LaIrSnGe₂ [I4mm, No. 107]
functional: r²SCAN
density: 9.09 g/cm^3
cohesive energy (E_coh): 5.09 eV per atom
DOS(E_F): 0.33 per eV per atom

RbCoF4 [P21/c]
functional: r²SCAN+U
atomic volume: 14.9 Å3/atom

Mg(OH)₂ [Fdd2, No. 43]
functional: r²SCAN+D3
formation energy: -1.86 eV per atom
observed: Mg(OH)2 (P-3m1): formation enthalpy -924.54 kJ/mol, or -1.9164 eV/atom (298.15 K)

Ca₂MnRuO₆ [P2₁/c, No. 14]
functional: r²SCAN+U
density: 4.96 g/cm^3
decomposition energy (negative if stable): -14 meV/atom
DOS(E_F): 0.12 per eV per atom

La₂MnMoO₆ [P2₁/c, No. 14]
functional: r²SCAN+U
atomic volume: 13.3 Å3/atom

Hg₃Te₂Br₂ [C2, No. 5]
functional: HSE06
calculated minimum vertical gap between the valence and conduction bands: 2.61 eV
observed: Hg3Te2Br2 (I213): band gap 2.5 eV

BaCaPb [Pnma]
functional: r²SCAN+rVV10
formation energy: -0.78 eV per atom

Ag2MoO4 [Fd-3m], gap: HSE06, wavelength: 589, thickness: 500
functional: an independent-particle absorption spectrum (r²SCAN+rVV10, shifted to HSE06's gap)
calculated energy of the absorption threshold above the fundamental gap: 0.47 eV
spread in the absorption edge across light polarizations: 0.00 eV
α(589 nm): 0.00 per μm
photovoltaic efficiency limit for an absorber thickness of 500 nm: 0.0 %
Abbe value: 19.9

Li₉Pd₂O₄F₅ [Immm, No. 71]
functional: r²SCAN+rVV10
decomposition energy (negative if stable): 16 meV/atom

Li₂MgF₄ [P4₁22, No. 91]
functional: r²SCAN0
calculated minimum vertical gap between the valence and conduction bands: 11.57 eV
density: 2.77 g/cm^3
decomposition energy (negative if stable): 18 meV/atom

Np₂In₅Sn [Pbam, No. 55]
functional: r²SCAN
largest site-resolved magnetic moment: 3.84 Bohr magnetons
μ_0M: 0.00 T
absolute DOS spin polarization at E_F: 0.0 %
energy gain of the FM state over the most stable alternative spin configuration: -165 meV per magnetic atom

Au2TeS [Pmn21]
functional: HSE06
calculated minimum vertical gap between the valence and conduction bands: 1.77 eV

Sn₂GeTe₃ [P-3m1, No. 164]
functional: HSE06
calculated minimum vertical gap between the valence and conduction bands: 0.28 eV

HfCdAs₂ [P-4m2, No. 115]
functional: r²SCAN
G-modulus: 14 GPa
E: 39 GPa

Fe₂(PO₄)F₃ [Ima2, No. 46]
functional: PBE
magnetic moment per atom: 0.00 μ_B/atom

LuCoC₂ [Amm2, No. 38]
functional: r²SCAN
atomic volume: 11.3 Å3/atom